Computed values

AlGaP2 (Pna2_1, no. 33)
functional: r²SCAN
total magnetic moment per atom: 0.00 μB per atom

Ta2Te3 (C2/m, no. 12)
functional: rev-vdW-DF2
volume per atom: 26.2 Å3/atom
measured: volume 25.83 Å³/atom (diffraction)

strontium zirconate (SrZrO3) (R-3, no. 148)
functional: r²SCAN
ΔE_f: -3.52 eV atom⁻¹
measured: SrZrO3 (Pnma): formation enthalpy -1767.3 kJ/mol (298 K)

TiHgTe2 (0001) (P6_3/mmc, no. 194)
functional: the study of adsorption in HSE06 (starting from r2SCAN's structures)
E_ads(Cl) from HSE06: 0.10 eV

Ba5Nb2O11 (Cmcm, no. 63)
functional: HSE06
calculated direct band gap: 4.13 eV
calculated band gap with SOC: 4.10 eV

In3NaSe3 (Pnnm, no. 58)
functional: HSE06
calculated band gap: 1.32 eV

Au3Sr2 (R-3m, no. 166)
functional: r2SCAN+rVV10
mass density: 8.77 g/cm³
formation energy with respect to competing phases: 85 meV per atom
cohesion energy: 3.75 eV atom⁻¹
D(E_F): 0.41 per eV per atom

Pd7BaClF15 (02-21) (R3, no. 146)
functional: r²SCAN
remark: may be polar
surface formation energy: 0.64 J/m2